We ran r2SCAN on Hf2ZrSnH8 (R-3m) (1 + 1 superlattice) and found that its volume per atom is 10.4 A^3/atom.

We ran r2SCAN on ordered Hf0.5Ti0.5Si (Pmc2_1, no. 26) (3:3 superlattice) and found that its volume per atom is 15.9 A^3/atom.

We ran PBEsol on rutile VO2 (P42/mnm) and found that its volume per atom is 9.6 A^3/atom. Measurements on it find a volume of 9.77 Å³/atom (diffraction).

We ran PBEsol on CaLaPbSn5 (Pmmm, no. 47) (2:2 superlattice) and found that its volume per atom is 26.6 A^3/atom.

We ran PBEsol on hexagonal CdS and found that its volume per atom is 24.6 A^3/atom. In the lab, it shows a volume of 25.12 Å³/atom (diffraction).

When Al4P3N (Amm2, no. 38) is calculated with GFN1-xTB (tight binding), the volume per atom is 19.4 A^3/atom.

We ran PET-OMat-S+D3(BJ) (machine-learned potential) on WSeS (P-6m2, no. 187) (4:4 superlattice) and found that its volume per atom is 18.8 A^3/atom.

When Cu2ScAlO4 (P-3m1, no. 164) (1:1 superlattice) is calculated with MACE-MPA-0 (machine-learned potential), the volume per atom is 11.8 A^3/atom.

When HfZr2MoC4 (Cm) is calculated with PBEsol, the volume per atom is 12.5 A^3/atom.

We ran PBE on ordered Hf0.5Zr0.5N (P-6m2, no. 187) and found that its volume per atom is 11.9 A^3/atom.

We ran PET-OMAD-S+D3(BJ) (machine-learned potential) on LiGaSe2 (P-3m1, no. 164) and found that its volume per atom is 18.0 A^3/atom. In the lab, LiGaSe2 (Pna21) shows a volume of 22.98 Å³/atom (diffraction).

We ran PET-OMAD-S (machine-learned potential) on PtPdSi2 (Pmc2_1, no. 26) and found that its volume per atom is 14.7 A^3/atom.